First-principles data

Calculations on MgZnSn2O6 (space group R3, No. 146) with PBE yield an atomic volume of 11.8 Å³ per atom.
With AM05, we obtain for a neutral W vacancy (site 2 of 2) in W3MoSi8 (space group P2/m) (24-atom cell, from the pure elements) (remark: doubtful: it includes the strain energy of another functional's geometry) a ΔE_f of 3.55 eV.
Calculations on In3AsSb2 (space group Cmc21, No. 36) with RPBE+D3 yield a D(E) averaged from about 0.4 eV below to about 0.4 eV above E_F of 0.352 states/eV per atom.
Calculations on a sheet of PbSnO2 (space group P4/nmm, No. 129) (3 ML) with revPBE+D3(BJ) (remark: doubtful) yield an electron affinity (EA) of 2.59 eV.
Experiment gives InSb (F-43m) a formation enthalpy of -30.5 kJ/mol. With PET-OMat-S (machine-learned potential), we obtain for indium monoantimonide (space group Pa-3, No. 205) an E_form of -0.04 eV per atom.
Calculations on a neutral F monovacancy (V(F)) in Cs2FCl (space group R-3m, No. 166) ((0001) biaxial strain ε = -1.2% (indexed on the ordered crystal's axes), 28 atoms per cell) with PBEsol (remark: doubtful) yield a total magnetization of the cell of 1.001 μ_B.
Calculations on the (101) surface of RbAu4In2 (space group I4/mcm, No. 140) (9.1-Å-thick slab) with r2SCAN+SOC yield a work function Φ of 3.36 eV.
With PBEsol, we obtain for In substituting for Cd in LiCd (space group R-3m) (12.5% In) a D(E) averaged from about 0.4 eV below to about 0.4 eV above E_F of 0.350 states/eV per atom.
Calculations on distrontium nitride (space group R-3m, No. 166) with PBEsol yield an E_form of -0.64 eV per atom.
Calculations on SnPtS2Se2 (space group Pm, No. 6) with MACE-MPA-0+D3(BJ) (machine-learned potential) yield a polycrystalline shear modulus in the Voigt-Reuss-Hill approximation of 22.89 GPa, a Hill-averaged Young's modulus of 58.51 GPa and a Poisson's ratio (Voigt–Reuss–Hill average) of 0.278.
Calculations on the (0001) surface of beta-Ge3N4 (space group P63/m) (6.2 Å film) with PBE yield an electron affinity (EA) of 5.20 eV.
With PBE, we obtain for GaB6As (space group C2, No. 5) a D(E) averaged from about 0.4 eV below to about 0.4 eV above E_F of 0.149 states/eV per atom.
Calculations on AlIn2GaN4 (space group P-42m, No. 111) with LDA (VWN) (remark: doubtful: it includes the strain energy of another functional's geometry) yield a mixing energy relative to AlIn3N4 and AlGa3N4 in the P-43m structure of 28.38 meV per atom.
In experiments on Na3Sb (P63/mmc), the ionisation energy is 3.1 eV (film, photoelectric threshold energy, photoemission threshold). With PBE, we obtain for the (0001) surface of hexagonal trisodium antimonide (space group P63/mmc, No. 194) (19.1-Å-thick slab) an ionization energy of 2.84 eV.
Calculations on the (110) surface of TiRhCoAl (space group P4mm, No. 99) (8.5-Å-thick slab) with PBE (remark: doubtful) yield a D(E) averaged from about 0.2 eV below to about 0.2 eV above E_F of 0.373 states/eV per atom.
In the lab, SnS2 (hexagonal, P-3m1) shows a band gap of 2.3 eV. With HSE06, we obtain for stannic sulfide (space group Fd-3m, No. 227) a theoretical E_g of 1.98 eV.
Calculations on a sheet of Ge4S2SeTe (space group Pm, No. 6) (thickness 1 layer) with LDA (remark: doubtful: it includes the strain energy of another functional's geometry) yield an E_form of -0.10 eV per atom.
With PBEsol, we obtain for titanium(III) nitride (space group I4/mmm, No. 139) (biaxially strained by -0.75% in the (001) plane) a lattice constant a of 2.951 Å and a unit-cell edge length c of 4.220 Å.
Calculations on Cl at the S position (Cl(S)) in pyrite-type nickel disulphide (1 out of 16) with r²SCAN (remark: doubtful: it includes the strain energy of another functional's geometry) yield a ΔE_sub of 0.52 eV.
With PBEsol, we obtain for the (11-20) surface of Ba2PtAuAs2 (space group P-6m2, No. 187) (4.4-Å-thick slab) an average distance from each atom to its closest neighbor of 2.675 Å, a film thickness (nucleus to nucleus) of 2.906 Å and a shortest interatomic distance of 2.397 Å.
Calculations on a neutral O monovacancy (V(O)) (4-fold site) in HAlO2 (space group Cmc21, No. 36) ((010)-oriented, in-plane biaxial strain of +0.8%, supercell size 32 atoms) with PBE+D3 yield a theoretical largest energy gap near the Fermi level of 3.498 eV and a theoretical HOMO-LUMO gap of 3.498 eV.
In the lab, SiO2 (amorphous) shows an electron affinity of 0.9 eV (300 K, approximate). With PBEsol, we obtain for the (001) surface of alpha-cristobalite silicon(IV) oxide (space group P41212, No. 92) (8.8-Å-thick slab) an electron affinity (EA) of 4.41 eV.
With AM05, we obtain for the (11-20) surface of ScZn2Te3H (space group P-6m2, No. 187) (7.8-Å-thick slab) an ionization energy of 5.10 eV.
With PET-OMat-S (machine-learned potential), we obtain for the (010) surface of CoNiGeSi (space group Pmc21, No. 26) (11.7-Å-thick slab) a surface energy σ of 1.88 J/m2.